formula, space group, system, theory, remark, result, experiment
monoclinic Sr2TiGeO6, "C2/m, No. 12", in the unit cell of Sr2TiSnO6, HISS, -, calculated Eg 4.73 eV, -
cubic VCu, "Pm-3m, No. 221", -, HISS, -, N(E) within ~0.2 eV of EF 0.265 states/eV per atom; average Fermi velocity 3.034 10⁵ m/s, -
orthorhombic TlGaAl3As5, "Imm2, No. 44", -, DFT-LDA, -, me* 0.05 m₀, -
orthorhombic CsRbAgSb, "Ama2, No. 40", +3% biaxial strain parallel to (001), HSE06 hybrid DFT, -, calculated Eg 1.59 eV, -
trigonal Ga2AlBP4, "P3m1, No. 156", -, DFT-LDA, doubtful: it includes the strain energy of another functional's geometry, heat of formation -0.24 eV/atom, -
rhombohedral NaBiSe2, "R-3m, No. 166", -, GGA-PBEsol, doubtful, ⟨ε∞⟩ 10.71; directionally averaged long-wavelength refractive index 3.272, -
tetragonal ScAl4N5, "I-4m2, No. 119", uniaxially strained by -1.5% along [100], r²SCANh, -, calculated minimum direct band gap 3.733 eV, "Al0.8Sc0.2N (alloy, P63mc): band gap 5.0 eV (film, absorption edge from spectroscopic ellipsometry)"
tetragonal Cd3Hg2S5, "I-4m2, No. 119", -, Stillinger-Weber (force field), -, average volume per atom 25.0 Å³ per atom, -
LaAuO2, R-3m, at 12 GPa, TM, -, average volume per atom 17.5 Å³ per atom, -
tetragonal NaBaSF, "P4/nmm, No. 129", -, PET-MAD-S 1.6 (machine-learned potential), -, incompressibility 42 GPa, -
CdPb2I6, C2/m, on the lattice of MgPb2I6, HISS, -, calculated Eg 3.03 eV, -
BaPt3P, P4mm, -, vdW-DF2, doubtful: it relaxed to a cell whose proportions differ from the given one's by over 8%, N(E) within ~0.2 eV of EF 0.578 states/eV per atom, -